PW91 gives Ru (-2.4% biaxial strain in the (10-10) plane) (remark: without LO-TO splitting) a highest Γ-point phonon frequency of 289 1/cm. PET-OMAD-S (machine-learned potential) predicts that LiInO in P4/mmm (remark: without LO-TO splitting) has a highest Γ-point phonon frequency of 350 1/cm. PET-OMat-S+D3(BJ) (machine-learned potential) gives B3P2As in Imm2 (remark: without LO-TO splitting) a highest Γ-point phonon frequency of 810 1/cm. bond-order (force field) gives GaAs (-0.8% uniaxial strain along [110]) (remark: without LO-TO splitting) a highest Γ-point phonon frequency of 307 1/cm. When unstrained GaAs (F-43m) is measured, the highest zone-centre phonon is 267.5 cm⁻¹ (zone-centre TO phonon).